RuSb (Pnma): theory against experiment

Band gap
- calculated, BLYP: 0.00 eV
- calculated, r2SCAN: 0.00 eV
- calculated, TM: 0.00 eV
- calculated, revTPSS: 0.00 eV
- calculated, HSE06: 0.00 eV
- calculated, LDA: 0.00 eV
- calculated, PBEsol: 0.00 eV
- calculated, vdW-DF2: 0.00 eV
- calculated, r2SCAN+rVV10: 0.00 eV
- calculated, rev-vdW-DF2: 0.00 eV
- calculated, OFR2: 0.00 eV
- calculated, PBEsol+DMFT: 0.00 eV
- expt.: 0 eV (a metal, no gap)

Debye temperature
- calculated, r2SCAN: 309 K
- expt.: 212 K (calorimetric)

Volume
- calculated, PET-OMat-S (machine-learned potential): 18.73 Å³/atom
- calculated, SevenNet-0 (machine-learned potential): 18.94 Å³/atom
- calculated, r2SCAN: 18.5 Å³/atom
- calculated, r2SCAN+rVV10: 18.3 Å³/atom
- calculated, PBEsol: 18.14 Å³/atom
- calculated, vdW-DF2: 20.97 Å³/atom
- expt.: 18.15 Å³/atom (diffraction)